How well do first-principles methods describe NaCl-type HoSb?

### Lattice constant a
| source | value | notes |
|---|---|---|
| DFT-PBEsol | 6.127 Å | calculated |
| measured | 6.13 Å | rock salt, single crystal, single-crystal X-ray diffraction |
| measured | 6.131 Å | NaCl type |

### Volume
| source | value | notes |
|---|---|---|
| DFT (r2SCAN) | 29.22 Å³/atom | calculated |
| PET-OMat-S (machine-learned potential) | 29.47 Å³/atom | calculated |
| SevenNet-l3i5 (machine-learned potential) | 29.51 Å³/atom | calculated |
| DFT-PBEsol | 28.76 Å³/atom | calculated |
| r²SCAN+rVV10 | 28.8 Å³/atom | calculated |
| measured | 28.79 Å³/atom | diffraction |